First-principles data

compound  space group  measured  functional  atomic volume [Å³/atom]
Ag2CdSiSeS3  Pmn21  -  r²SCAN+rVV10  22.6
TaW$_7$Se$_{16}$  P$\bar{6}$m2  -  r²SCAN+rVV10  20.8
Ca$_2$LaGeN  P4/mmm  -  r²SCAN+rVV10  22.9
Sr$_2$CeNb$_2$N$_6$  I4/mmm  -  DFT-r2SCAN  14.9
liberite (lithium beryllium silicate)  -  volume 8.88 Å³/atom (diffraction)  DFT-r2SCAN  8.8
Dy2AuZn16  R3m  -  DFT-r2SCAN  15.5
Mn$_{15}$Ni$_{16}$Pd  Fm$\bar{3}$m  -  DFT-r2SCAN  12.4
Ni3O(OH)4  P-3m1  -  r²SCAN+U+rVV10  7.9
Pd$_6$InBi  P4/mmm  -  DFT-r2SCAN  16.6
Cu$_8$Ge$_3$  C2/m  -  DFT-PBEsol  12.4
La$_3$Pd$_3$Zn$_8$  Immm  -  DFT-r2SCAN  19.1
RhPd$_2$  P$\bar{3}$m1  -  DFT-PBEsol  14.2